DFT results

Crystal, Space group, Case, measured, Method, Remark, Result
trigonal V2CS2, P-3m1, "2D form, 3-layer", -, r2SCAN+D3(BJ), -, work function 5.63 eV
(100) orthorhombic CuGa2AsSe2 surface, Cmc21, 11.9 Å thick film, -, hybrid DFT (HSE06), -, calculated band gap 1.30 eV
CdZn4Se4Te, R3m, "(11-20) surface, 6.1 Å film", -, SOGGA, doubtful: it includes the strain energy of another functional's geometry, surface energy 0.34 J/m²
(010) orthorhombic AuAg4Al surface, Cmmm, 12.5 Å thick film, -, DFT (LDA), -, calculated band gap 0.00 eV
(100) orthorhombic Ni3Sn2Sb surface, Cmcm, 5.9 Å thick film, -, hybrid DFT (HSE06), doubtful, work function 4.44 eV
(010) monoclinic Zr2N2O surface, C2/m, 6.4 Å thick film, -, hybrid DFT (HSE06), -, electron affinity 2.64 eV
rhombohedral LaCuO3, R-3c, "Bi at the Cu position, on 1 of 8 sublattice sites", -, SevenNet-l3i5 (machine-learned potential), -, substitution energy -0.43 eV
PtAgBi2, P-3m1, -, -, DFT-PBEsol, -, volume 23.8 Å³ per atom
trirutile-type NiTa2O6, -, -, "ordered moment 1.93 μB (tri-rutile, for Ni, 2 K, neutron powder diffraction)", SOGGA, -, largest spin moment on one atom 1.539 μB
(11-20) hexagonal Sc2SbSe surface, P-6m2, 9.8 Å thick film, -, r2SCAN+SOC, -, density of states within about 0.2 eV of the Fermi level 0.477 states/eV per atom
Zr5Te6, P-3m1, "Fe substituting for Zr (site 1 of 4), 1 in 15", -, hybrid DFT (HSE06), -, net spin moment of the cell 2.417 μB; largest spin moment on one atom 3.015 μB
monoclinic MgCdZn4O6, Pm, "In at the Mg position, on 1 of 4 sublattice sites", -, r2SCAN+D3(BJ)-ATM, -, substitution energy 2.97 eV
cubic TiS2, -, "Ir at the Ti position, on 1 of 16 sublattice sites", -, r2SCAN+SOC, -, substitution energy 3.62 eV
(11-20) hexagonal Mn4AlC2As surface, P-6m2, 5.8 Å thick film, -, hybrid DFT (HSE06), doubtful, work function 4.34 eV
Cs3RbPb4Br12, Im-3m, -, -, PET-OMAD-S (machine-learned potential), -, formation energy -1.37 eV per atom
TaIr, Pmma, "W substituting for Ir (site 1 of 2), 1 in 12", -, BLYP, doubtful: it includes the strain energy of another functional's geometry, substitution energy 1.69 eV